Computed values

Within r2SCAN, a neutral Sc self-interstitial in ScCsS2 (space group R-3m, rhombohedral) (28-atom supercell, elemental reference states) is found to have an E_form of 2.07 eV. Within PBEsol, CoMoNb2 (space group Fm-3m, cubic) is found to have a Debye temperature (elastic) of 403.3 K. Within HSE06, a neutral Ti-on-Hf antisite (site 1 of 3) in Hf5Ti2C7 (space group P-1) (42-atom cell) is found to have an average DOS within approximately ±0.4 eV of the Fermi level of 0.101 states/eV per atom. Mn2Fe3Ga3 (space group Pmmm) was studied in PBEsol, where its average DOS within approximately ±0.4 eV of the Fermi level equals 0.716 states/eV per atom, its spin polarisation near the Fermi level equals -33.46 % and its maximum site-projected spin moment equals 2.504 μB. Within r2SCAN, the (1 1 0) face of Rh4Mo (space group I4/m, tetragonal) (4.3-Å-thick slab) is found to have an average nearest-neighbor distance ⟨dNN⟩ of 2.543 Å, a film thickness measured between the outermost atomic centers of 3.143 Å and a minimum interatomic distance of 2.530 Å. Within MN12-SX, substitutional Te on the Bi site in BiCuSr (space group P-6m2, hexagonal) (1 of 8 replaced) is found to have an average DOS within approximately ±0.4 eV of the Fermi level of 0.201 states/eV per atom. The (010) surface of Y6P5As (space group C2/m) (11.9 Å film) was studied in r2SCAN+SOC, where its average DOS within approximately ±0.2 eV of the Fermi level equals 0.102 states/eV per atom. Within PET-MAD-S 1.6 (machine-learned potential), the (1 0 0) face of CdTl2GeS4 (space group I-42m, tetragonal) (3.8-Å-thick slab) is found to have a surface energy γ of 0.28 J/m2. Na substituting for Pb in rock-salt PbSe (space group Fm-3m) (6.25% Na) was studied in HSE06, where its calculated largest energy gap near the Fermi level equals 0.666 eV and its calculated electronic gap between occupied and empty levels equals 0.000 eV. Experimentally, undoped PbSe (rocksalt, Fm-3m) has a band gap of 0.18 eV (82 K, optical absorption). Within r2SCAN+D4, the (1 0 0) face of Cu9Ag (space group C2/m, monoclinic) (4.0-Å-thick slab) is found to have a work function Φ of 4.29 eV. Within PBEsol, the (1 1 0) face of Al2RhTa (space group P4/mmm, tetragonal) (8.3-Å-thick slab) is found to have a surface energy γ of 2.21 J/m2. The (0 0 1) face of barium titanate (space group C2/m, monoclinic) (12.1-Å-thick slab) was studied in MACE-MPA-0 (machine-learned potential), where its surface energy γ equals 0.71 J/m2.